PBE gives ω-Ti an average DOS within approximately ±0.2 eV of the Fermi level of 0.965 states/eV per atom.
PBEsol gives O3-NaNiO₂ (#166) (under an applied pressure of 5 GPa) an average DOS within approximately ±0.2 eV of the Fermi level of 0.585 states/eV per atom, an average electron speed at the Fermi level of 1.308 10⁵ m/s, a DOS spin polarization near EF of 99.37 % and a maximum atom-resolved spin moment of 0.735 Bohr magnetons. As measured, NaNiO2 (monoclinic Jahn-Teller distorted layered structure, C2/m) at ambient pressure has an ordered moment of 1 μB (powder, for Ni, neutron diffraction).
PBEsol predicts that Mn2CuAl (Pmmm) (+1.5% shear strain between [010] and [100]) has an average DOS within approximately ±0.2 eV of the Fermi level of 0.804 states/eV per atom, an average electron speed at the Fermi level of 3.141 10⁵ m/s, a DOS spin polarization near EF of -35.96 %, a maximum atom-resolved spin moment of 2.627 Bohr magnetons and a strain energy of 1.113 meV per atom.
PBE predicts that hcp Nb (P63/mmc) has an average DOS within approximately ±0.2 eV of the Fermi level of 1.404 states/eV per atom and an energy relative to bcc of 292.9 meV per atom.
r2SCAN predicts that Ti4IrCu3 (P4/mmm) has an average DOS within approximately ±0.2 eV of the Fermi level of 1.118 states/eV per atom.
SCAN predicts that TiWMoC₂ (#160) has an average DOS within approximately ±0.2 eV of the Fermi level of 0.668 states/eV per atom.
LDA gives CrMoN₂ (#164) an average DOS within approximately ±0.2 eV of the Fermi level of 0.655 states/eV per atom and an average electron speed at the Fermi level of 4.517 10⁵ m/s.
PBEsol predicts that Ta5C2N3 (R-3m) (at 8 GPa) has an average DOS within approximately ±0.2 eV of the Fermi level of 0.370 states/eV per atom.
PBE predicts that MnTe (#194) (under biaxial strain of +3.6% in the (0001) plane) (remark: doubtful) has an average DOS within approximately ±0.2 eV of the Fermi level of 0.368 states/eV per atom.
LDA+U predicts that TaTeF₂ (#123) has an average DOS within approximately ±0.2 eV of the Fermi level of 0.515 states/eV per atom and an average electron speed at the Fermi level of 5.002 10⁵ m/s.
LDA predicts that HfVSiO₆ (#156) (under an applied pressure of 10 GPa) has an average DOS within approximately ±0.2 eV of the Fermi level of 0.545 states/eV per atom, a DOS spin polarization near EF of 100 % and a maximum atom-resolved spin moment of 0.989 Bohr magnetons.
PBE predicts that Hf₃TiN₄ (#166) (under biaxial strain of +1% in the (0001) plane) has an average DOS within approximately ±0.2 eV of the Fermi level of 0.319 states/eV per atom.